Computed values

crystal  symmetry  case  theory  result  experiment
scheelite-type KO₄I  -  S incorporated on the I sublattice, 1 in every 4 substituted  DFT (r2SCAN)  calculated largest E_g near the Fermi energy 2.799 eV; calculated energy of the lowest unoccupied state relative to the highest occupied state 0.342 eV  -
ordered In₀.₂₅Ga₀.₂₅Al₀.₅N  P-42m  neutral In on the Al site, 32-atom supercell  DFT (PBEsol)  calculated largest E_g near the Fermi energy 1.660 eV  -
SrTiGeO5  P21/c  V substituting for Ge, 1 in 4  hybrid DFT (HSE06)  calculated largest E_g near the Fermi energy 2.534 eV; calculated energy of the lowest unoccupied state relative to the highest occupied state 1.802 eV; total spin magnetic moment of the cell 1 μB; largest local magnetic moment (spin contribution) 0.683 μB  -
SnGe₂SeTe₂  P3m1  -  LAK  calculated largest E_g near the Fermi energy 0.431 eV; calculated energy of the lowest unoccupied state relative to the highest occupied state 0.431 eV  -
β-lithium phosphate  -  neutral P monovacancy, 32-atom supercell  HSE06@PBE  calculated largest E_g near the Fermi energy 3.051 eV; calculated energy of the lowest unoccupied state relative to the highest occupied state 2.631 eV; total spin magnetic moment of the cell 5 μB; largest local magnetic moment (spin contribution) 0.821 μB  undoped Li3PO4 (Pnma): optical gap 8.37 eV (single crystal, 78 K, optical absorption edge at K = 100 cm-1)
GeSn₂N₄  Pm  -  DFT (PBE)  calculated largest E_g near the Fermi energy 0.326 eV; calculated energy of the lowest unoccupied state relative to the highest occupied state 0.326 eV  -
Cd2SSe  P3m1  Al substituting for Cd (site 3 of 6), 1 in 18  DFT (PBEsol)  calculated largest E_g near the Fermi energy 0.353 eV; calculated energy of the lowest unoccupied state relative to the highest occupied state 0.000 eV  -
TeO2  P43212  neutral O vacancy, 24-atom cell  WC  calculated largest E_g near the Fermi energy 1.338 eV; calculated energy of the lowest unoccupied state relative to the highest occupied state 1.338 eV  undoped TeO2 (P41212): band gap 3.58 eV (powder, 295 K, diffuse reflectance)
ordered HfNCl₀.₅Br₀.₅  R3m  neutral N monovacancy (site 2 of 2), 24-atom supercell  vdW-DF-C09  calculated largest E_g near the Fermi energy 1.170 eV; calculated energy of the lowest unoccupied state relative to the highest occupied state 0.000 eV  -
InGaAlP₃  P3m1  -  r2SCAN+D3(BJ)  calculated largest E_g near the Fermi energy 1.422 eV; calculated energy of the lowest unoccupied state relative to the highest occupied state 1.422 eV  -
ordered Mg₀.₅Zn₀.₅O  P3m1  neutral O monovacancy (site 5 of 6), 36-atom supercell  HSE06@PBE  calculated largest E_g near the Fermi energy 1.831 eV; calculated energy of the lowest unoccupied state relative to the highest occupied state 1.831 eV  Mg0.5Zn0.5O (alloy): band gap 4.5 eV (film)
ordered CdS₀.₇₅Se₀.₂₅  P-43m  Cl incorporated on the S sublattice, 1 in every 12 substituted  PBE+D3  calculated largest E_g near the Fermi energy 1.015 eV; calculated energy of the lowest unoccupied state relative to the highest occupied state 0.000 eV  -